According to SCAN, Co3TlAl2 intermetallic (P4/mmm) (in the Co3GeAl2 lattice) has a calculated electronic band gap of 0.00 eV.

According to HSE06, the beryllium cadmium selenide BeCd3Se4 (P-43m) has a calculated electronic band gap of 2.09 eV.

According to HSE06, Sn2Si3C4Ge (R3m) (at 4.5 GPa) has a calculated electronic band gap of 0.00 eV.

According to TM, the scandium carbide Sc3C2 (P-3m1) has a calculated electronic band gap of 0.00 eV.

According to HISS, AgGaSTe (I212121) has a calculated electronic band gap of 1.97 eV.

At the HISS level, the titanium manganese telluride TiMnTe4 (P-3m1) shows a calculated electronic band gap of 0.00 eV.

According to DD-r2SCANH, wurtzite AlN (P63mc) (-2% uniaxial deformation along [0001]) has a calculated electronic band gap of 6.53 eV. Experimentally, unstrained AlN (hexagonal, P63mc) has a band gap of 6.0 eV.

According to PBEsol, ordered In0.5Ga0.5Se0.75S0.25 (Pm) has a calculated electronic band gap of 0.26 eV.

At the LDA level, Al2BNP2 (Cm) shows a calculated electronic band gap of 0.15 eV.

According to PBEsol, NbW2 intermetallic (C2/m) has a calculated electronic band gap of 0.00 eV.

At the HSE06 level, C3N3NbTi5 (P3m1) shows a calculated electronic band gap of 0.00 eV.

At the r2SCAN+D3(BJ)-ATM level, the yttrium scandium oxide YScO4 (Cm) (at 9 GPa) shows a calculated electronic band gap of 4.23 eV.

At the r2SCAN+SOC level, Br3SbSr3 (Pm-3m) shows a calculated electronic band gap of 1.75 eV.

According to vdW-DF3-opt1, TaAu intermetallic (P4/nmm) has a calculated electronic band gap of 0.00 eV.

At the HSEsol level, Re2CoZn (P4mm) shows a calculated electronic band gap of 0.00 eV.

According to GW (G₀W₀@r2SCAN), AlCl5H2 (P1) has a calculated electronic band gap of 8.86 eV.

At the WC level, hexagonal GaN (shear strain of +3% between the [0001] and [1-100] directions) shows a calculated electronic band gap of 1.81 eV. In experiments on unstrained GaN (P63mc), the band gap is 3.4 eV (bulk).

At the sX-LDA level, kotulskite (PdTe) (P63/mmc) shows a calculated electronic band gap of 0.00 eV. Experiment gives it a band gap of 0 eV (NiAs type, a metal, no gap).

According to HSE06, ScInN2 (I41/amd) has a calculated electronic band gap of 2.45 eV.

According to rSCAN, the iridium sulfide IrS2 (P42/mnm) has a calculated electronic band gap of 0.00 eV. Experimentally, IrS2 (Pnma) has an optical gap of 0.9 eV (298 K).

At the N12-SX level, the scandium vanadium oxide ScVO4 (I41/a) (in the LuVO4 lattice) shows a calculated electronic band gap of 3.96 eV. Experimentally, unstrained ScVO4 (I41/amd) has an optical gap of 3.49 eV (77 K, lowest band of the luminescence excitation spectrum).

According to HSE06, C15 Cr2Nb (+1% isotropic strain within the (001) plane) has a calculated electronic band gap of 0.00 eV.

According to DD-RSH-CAM, O4SiZr (I-4m2) has a calculated electronic band gap of 6.49 eV. Experimentally, O4SiZr (I41/amd) has a band gap of 7.1 eV (estimate from synchrotron-excited luminescence spectra).

According to LDA, wurtzite MgTe (P63mc) (at 1 GPa) has a calculated electronic band gap of 2.34 eV. Experiment gives MgTe (β, wurtzite, P63mc) at ambient pressure a band gap of 3.49 eV (direct).

At the B3PW91 level, Al3PSb2 (I-4m2) (-3% biaxial strain in the (001) plane) shows a calculated electronic band gap of 1.79 eV.

At the r²SCAN level, pyrochlore Sc2Si2O7 (Fd-3m) (-3% biaxial strain in the (111) plane) shows a calculated electronic band gap of 4.15 eV.

At the HSE06 level, CaPb4S5 (I4/m) shows a calculated electronic band gap of 1.61 eV.

At the AM05 level, ordered CdS0.75Se0.25 (I4/mmm) shows a calculated electronic band gap of 0.00 eV.

According to HSE06, C2MgNa2O6 (R-3m) has a calculated electronic band gap of 5.52 eV.

At the LDA level, the manganese iron silicide MnFe2Si (Fm-3m) (-1.6% isotropic strain within the (110) plane) shows a calculated electronic band gap of 0.00 eV.

According to LDA, HgMg2ZnSeTe3 (Amm2) has a calculated electronic band gap of 0.31 eV.

According to HSE06, the vanadium tantalum nitride V3TaN (Pm-3m) has a calculated electronic band gap of 0.00 eV.